Rb₃LaAc₂O₆ [C2/m, no. 12] | r2SCAN | bulk modulus 65 GPa
Na₃BiO(OH)₄·2H₂O [P-1, no. 2] | r2SCAN+rVV10 | bulk modulus 34 GPa
SrAg₂InSe₄ [I-42m, no. 121] | r2SCAN+rVV10 | bulk modulus 50 GPa
calcium tin oxide [Imma, no. 74] | r2SCAN | bulk modulus 168 GPa [observed: CaSnO3 (Pnma): bulk modulus = 166 GPa (powder, ultrasonic interferometry)]
La₆As₃PS₂ [C2/m, no. 12] | r2SCAN+rVV10 | bulk modulus 78 GPa
AuSc5Se4 [I4/m] | r2SCAN | bulk modulus 83 GPa
Ca3Cu4Zn4 [I-43m] | r2SCAN | bulk modulus 67 GPa
MoCoRh₂ [Cmcm, no. 63] | r2SCAN | bulk modulus 259 GPa
Am [P63/mmc] | r2SCAN | bulk modulus 23 GPa [observed: bulk modulus = 30 GPa]
Y₄IrTe₂S [P2/m, no. 10] | r2SCAN+rVV10 | bulk modulus 72 GPa
monoclinic AlNbO4 [C2/m] | r2SCAN | bulk modulus 193 GPa
Y₂Ir₉B₆ [P6/mmm, no. 191] | r2SCAN | bulk modulus 257 GPa
Ag₃PdF₆ [P2₁/c, no. 14] | r2SCAN | bulk modulus 64 GPa
Li₈TaNb₇O₂₄ [R3, no. 146] | r2SCAN | bulk modulus 119 GPa
Pt₂VGe [Pmma, no. 51] | r2SCAN | bulk modulus 182 GPa
CaZrRh₄ [F-43m, no. 216] | r2SCAN | bulk modulus 177 GPa
CaMgGa₂ [Pnma, no. 62] | r2SCAN | bulk modulus 47 GPa
Li₄Ba [P6₃/mmc, no. 194] | r2SCAN | bulk modulus 11 GPa
SrIn2Sn2 [R-3m] | r2SCAN | bulk modulus 35 GPa
Mn₂Pt₉Cu [P4/mmm, no. 123] | r2SCAN | bulk modulus 232 GPa
dititanium nitride [R-3m, no. 166] | r2SCAN | bulk modulus 178 GPa
Ca₃Ni₂Pt₇ [R-3m, no. 166] | r2SCAN | bulk modulus 153 GPa
CaSe2O5 [Pbcn] | r2SCAN | bulk modulus 45 GPa
C₁₃H₁₀CdFNO₅ [P-1, no. 2] | r2SCAN+rVV10 | bulk modulus 16 GPa
CsCl-type ScAg | r2SCAN | bulk modulus 89 GPa
YbBi₂ [Cmcm, no. 63] | r2SCAN+rVV10 | bulk modulus 49 GPa
YBi₂O₄Te [P4/mmm, no. 123] | r2SCAN | bulk modulus 67 GPa
YbPdSn [P-62m, no. 189] | r2SCAN | bulk modulus 86 GPa
La₂RuAg [P2/m, no. 10] | r2SCAN | bulk modulus 59 GPa
BaBe₂N₂ [I4/mcm, no. 140] | r2SCAN | bulk modulus 105 GPa
ZrAuZn₄ [P6/mmm, no. 191] | r2SCAN | bulk modulus 117 GPa
NiCuBi [P4/nmm, no. 129] | r2SCAN | bulk modulus 93 GPa